Calculated properties

[HSE06] AlYSc2N4 (P4mm): computed VBM–CBM gap = 1.04 eV
[r2SCAN+D3(BJ)] ScBr2I (C2/m), -1.2% biaxial strain parallel to (001): computed VBM–CBM gap = 2.72 eV
[r²SCAN] TaMo2BC (Pmc21): computed VBM–CBM gap = 0.00 eV
[HSE06] ilmenite-type magnesium metagermanate (R-3), [0001] axis strained by +1%, remaining dimensions unchanged: computed VBM–CBM gap = 5.93 eV [observed: unstrained MgGeO3 (Pbca): optical gap = 5.68 eV (polycrystal, 295 K, diffuse reflectance)]